Computed values

DFT (PBEsol) gives CaSn₂Te₃ (P-3m1) a B0 of 45 GPa. DFT (PBEsol) gives In₄GaN₄As (I-4m2) a B0 of 116 GPa. MACE-MPA-0 (machine-learned potential) gives Hf₃PdNi₂ (P4/mmm) a B0 of 139 GPa. DFT (PBEsol) gives antiperovskite Mn4N (Pm-3m) a B0 of 244 GPa. r2SCAN meta-GGA predicts that Mg₃HgAu₂ (P4/mmm) (keeping the Mg₃IrAu₂ lattice) has a B0 of 131 GPa. DFT (PBEsol) gives Ta₅Re₃ (P4/mmm) a B0 of 276 GPa. As measured, Mg2GeO4 (Pnma) has a bulk modulus of 120 GPa (Brillouin spectroscopy). MACE-MPA-0 (machine-learned potential) predicts that Mg2GeO4 (Imma) has a B0 of 145 GPa. MACE-MPA-0 (machine-learned potential) predicts that Zn₃FeS₄ (I-42m) has a B0 of 69 GPa. r2SCAN meta-GGA gives TiMoCo₆ (Fm-3m) a B0 of 264 GPa. MACE-MPA-0 (machine-learned potential) predicts that RuZr₂N (Immm) has a B0 of 146 GPa. PET-OMat-S (machine-learned potential) predicts that CsRbMg₂SbP (P-3m1) has a B0 of 22 GPa. PET-OMat-S (machine-learned potential) gives Ga5Al2As3Sb4 (R3m) a B0 of 51 GPa.